Computed values

- monoclinic ScLaO3 (#12), -1.5% biaxial strain in the (100) plane: GGA-PBEsol average volume per atom 15.7 Å³/atom; vs experiment: unstrained ScLaO3 (Pnma): volume 13.31 Å³/atom (diffraction)
- orthorhombic ordered Hf0.75Zr0.25O2 (#38), +1.5% biaxial strain in the (001) plane: GGA-PBE unit-cell edge length a 3.652 Å, length of lattice vector b 7.301 Å, c-axis length 10.43 Å, volumetric mass density 9.018 g cm⁻³, average nearest-neighbor distance 2.081 Å, shortest center-to-vertex distance in the O coordination polyhedron 2.076 Å